compound & symmetry & case & functional & remark & formation energy from the elements [eV/atom] & measured \\
\hline
LiOsO3 & R-3c, No. 167 & - & r2SCAN meta-GGA & - & -1.46 & - \\
TiO2 & P6_222, No. 180 & - & rSCAN & doubtful: it includes the strain energy of another functional's geometry & -3.18 & TiO2 (phase not stated): formation enthalpy = -944 kJ/mol (298 K) \\
TaS2 & R-3m & - & MACE-MPA-0 (machine-learned potential) & doubtful: it includes the strain energy of another functional's geometry & -1.02 & TaS2 (P63/mmc): formation enthalpy = -354 kJ/mol (powder, Kubaschewski's thermochemical tables) \\
Li6VBr2Cl6 & Fm-3m, No. 225 & - & r2SCAN meta-GGA & - & -1.93 & - \\
HfSSe & P3m1, No. 156 & nanosheet, 1 layer & MACE-MPA-0+D3(BJ) (machine-learned potential) & - & -1.44 & - \\
HfSeTe & P3m1 & - & r2SCAN+D3(BJ) & - & -1.27 & - \\
Zr4Se4TeS3 & - & nanosheet & MACE-MPA-0 (machine-learned potential) & - & -1.35 & - \\
TaAsP & C2/m & - & r2SCAN meta-GGA & - & -0.62 & - \\
Ge2CO2 & I-4m2, No. 119 & nanosheet, 1 layer & PBEsol+D3(BJ) & doubtful: it includes the strain energy of another functional's geometry & -0.63 & - \\
Bi4P4Te3S3 & P2/m & - & DFT (PBEsol) & - & 0.08 & - \\
ordered InP0.5Sb0.5 & P3m1, No. 156 & - & PET-OMat-S (machine-learned potential) & - & -0.11 & - \\
Ta4NbVN6 & P3, No. 143 & - & DFT-LDA & - & -1.52 & - \\